orthorhombic Tb5P2S3 (Immm) by DFT (r2SCAN) => volume per atom 22.0 A^3/atom
triclinic TiCuO3 (P-1) by DFT (r2SCAN) => volume per atom 10.5 A^3/atom
orthorhombic WNb3 (Immm) by DFT (r2SCAN) => volume per atom 17.4 A^3/atom
orthorhombic GaPb2SbSe5 (Pnma) by DFT (r2SCAN) => volume per atom 29.3 A^3/atom
tetragonal TaCoO4 (I4_1md) by r²SCAN+U => volume per atom 10.9 A^3/atom
rhombohedral TiSrO3 (R3c) by DFT (r2SCAN) => volume per atom 12.0 A^3/atom [measured: TiSrO3 (Pm-3m): volume = 11.91 Å³/atom (diffraction)]
orthorhombic AlCuTeSe (P222_1) by r²SCAN+rVV10 => volume per atom 24.1 A^3/atom
orthorhombic MoO3 (P2_12_12_1) by DFT (r2SCAN) => volume per atom 13.7 A^3/atom [measured: MoO3 (Pnma): volume = 12.69 Å³/atom (diffraction)]
monoclinic U2MgLi6O7N2 (C2/m) by DFT (r2SCAN) => volume per atom 10.2 A^3/atom
tetragonal Pt8Y8O27 (P-4m2) by DFT (r2SCAN) => volume per atom 12.3 A^3/atom
hexagonal HfN (P6_3/mmc) by DFT (r2SCAN) => volume per atom 11.6 A^3/atom [measured: HfN (Fm-3m): volume = 11.53 Å³/atom (diffraction)]
monoclinic Al4MgCaC4 (P2/m) by DFT (r2SCAN) => volume per atom 12.2 A^3/atom